LiCaCrF6 (P-31c)
functional: r2SCAN+U
formation energy: -3.51 eV per atom

Rb₆Li₂MnW₆O₂₄·12H₂O (R3̄m, No. 166)
functional: r2SCAN+U+rVV10
formation energy: -1.71 eV per atom

IrKSe₂ (P3̄m1, No. 164)
functional: DFT-r2SCAN
formation energy: -0.77 eV per atom

CuPbAsO₄ (P1̄, No. 2)
functional: r2SCAN+U
formation energy: -1.33 eV per atom

GaPt₅Mn₂ (Cmmm, No. 65)
functional: DFT-r2SCAN
formation energy: -0.66 eV per atom

ordered GaSb₀.₇₅P₀.₂₅ (P4̄3m, No. 215)
functional: r2SCAN+rVV10
formation energy: -0.23 eV per atom

La₂BaH₇ (I4/mmm, No. 139)
functional: DFT-r2SCAN
formation energy: -0.67 eV per atom

Ag₃Pt (Pm3̄m, No. 221)
functional: DFT-r2SCAN
formation energy: -0.02 eV per atom

HfSi (Cmcm, No. 63), spin-restricted
functional: DFT-r2SCAN
formation energy: -0.85 eV per atom
observed: HfSi (Pnma): formation enthalpy -34 kcal/mol (298 K, listed as formation energy)

Ba6Ga5N (R-3c)
functional: DFT-r2SCAN
formation energy: -0.57 eV per atom

B2 MgAu (Pm-3m)
functional: DFT-r2SCAN
formation energy: -0.61 eV per atom

InTlSe₂ (R3̄m, No. 166)
functional: r2SCAN+rVV10
formation energy: -0.65 eV per atom

Sc₂Cu₂Sr₃O₅S₂ (I4/mmm, No. 139)
functional: r2SCAN+rVV10
formation energy: -2.70 eV per atom

AlCo₄Ge₃ (R3, No. 146)
functional: DFT-r2SCAN
formation energy: -0.16 eV per atom

V₂BaO₆ (C222, No. 21)
functional: DFT-r2SCAN
formation energy: -2.84 eV per atom
observed: formation enthalpy -2280 kJ/mol (298 K, thermochemical tables)

half-Heusler BiIrHf
functional: r2SCAN+rVV10
formation energy: -0.70 eV per atom

FeRbP₂O₇ (P2₁/c, No. 14)
functional: r2SCAN+U
formation energy: -2.41 eV per atom

BaB₂F₈ (C2/m, No. 12)
functional: DFT-r2SCAN
formation energy: -3.50 eV per atom

zinc-blende RuN
functional: DFT-r2SCAN
formation energy: 0.16 eV per atom

Al₂O₃ (Pbcn, No. 60)
functional: r2SCANh
formation energy: -3.24 eV per atom
observed: Al2O3 (α, R-3c): formation enthalpy -399 kcal/mol (298 K)

BeHg₂Te₃ (Cmc2₁, No. 36)
functional: r2SCAN+rVV10
formation energy: -0.25 eV per atom

GaCoNa₂O₄ (P2₁, No. 4)
functional: DFT-HSE06
formation energy: -1.69 eV per atom

half-Heusler ZrPdPb (F-43m)
functional: DFT-r2SCAN
formation energy: -0.64 eV per atom

SbS₂H (Pnma, No. 62)
functional: r2SCAN+rVV10
formation energy: -0.28 eV per atom

NiLi₃O₃ (Pnnm, No. 58)
functional: r2SCAN+U
formation energy: -1.69 eV per atom

AuBe (P213)
functional: DFT-r2SCAN
formation energy: -0.13 eV per atom

Mg2Pt3Sn2 (P-4m2)
functional: DFT-r2SCAN
formation energy: -0.67 eV per atom

Ta₃TiC₄ (Pm3̄m, No. 221)
functional: DFT-r2SCAN
formation energy: -0.81 eV per atom

Fe₅Ni₂Li₅O₁₂ (C2, No. 5)
functional: r2SCAN+U
formation energy: -1.81 eV per atom

TiCrBr₆ (P3̄1c, No. 163)
functional: r2SCAN+U+rVV10
formation energy: -1.21 eV per atom

thortveitite-type V₂Zn₂O₇
functional: DFT-r2SCAN
formation energy: -2.22 eV per atom

InZnSbSe (R3m, No. 160)
functional: r2SCAN+rVV10
formation energy: -0.38 eV per atom